EuCu2Sn2 in C2/m, #12 by DFT-r2SCAN (remark: without LO-TO splitting) → top zone-centre optical mode 210 cm-1
scheelite lutetium orthovanadate by DFT-PBEsol → atomic volume 11.2 Å3/atom; vs expt.: LuVO4 (I41/amd): volume 12.80 Å³/atom (298 K, diffraction)
Li3AlGa2O6 in C2/m, #12 by DFT-PBEsol → electron effective mass 0.45 m_e
CoIrGe2 in Pmn21 by DFT-r2SCAN → a 3.471 Å, b 5.396 Å, unit cell dimension c 6.172 Å, density ρ 11.39 g/cm³, mean nearest-neighbor separation 2.400 Å, d_min(Ir–first shell) 2.407 Å
PdAuCu2 in R3m, #160 by DFT-PBEsol → bulk elastic modulus 177 GPa
AgTl3As2Se2 in P-4m2, #115 by PET-OMAD-S (machine-learned potential) → c44 23.36 GPa, ν_H 0.339, aggregate compressional wave velocity V_P 3.071 km/s, transverse acoustic velocity v_T in polycrystalline form 1.517 km/s, Θ_D (elastic) 164.3 K
orthorhombic ZnGeN2 in Pna21, +1% uniaxial strain along [100] by DFT-PBEsol → static dielectric constant 10.7
ScBi3S6 in R-3 by rev-vdW-DF2 (remark: doubtful: it includes the strain energy of another functional's geometry) → formation enthalpy -0.83 eV per atom
La2Pd2SnAs in P-6m2, #187, at 2 GPa by DFT-r2SCAN → computed band gap E_g 0.00 eV
HgCu4 in I4/m by WC → formation enthalpy 0.01 eV per atom
Cu2SnCl6 in R3, #146, (0001)-plane biaxial strain: +3% by HSE06+D3(BJ) → computed smallest direct gap 2.389 eV, strain energy 7.859 meV per atom, average of the two in-plane principal stresses (tension taken as positive) 1.765 GPa
AuO in I41/a, #88 by DFT-HSE06 → computed smallest direct gap 1.479 eV